Computed values

According to LDA, Nb₃RuSe₆ (space group P6₃22) has a density of 7.64 g/cm³ and a states at Fermi level of 0.55 per eV per atom.
At the rev-vdW-DF2 level, monoclinic Ga₂Se₃ shows a volume of 25.1 Å³ per atom. Experimentally, it has a volume of 24.56 Å³/atom (diffraction).
According to r²SCAN+U+rVV10, Cl₄CrTi (space group C2/c) has a largest altermagnetic splitting of 0.10 eV, a mean altermagnetic splitting of 0.021 eV and a lead of the best altermagnetic order over the best other of 6.6 meV per magnetic atom.
At the r²SCAN+U level, CeCu₂F₈Rb (space group I422) (remark: the magnetic order is undecided) shows a largest atomic moment of 0.80 μB and a magnetisation of 0.06 T.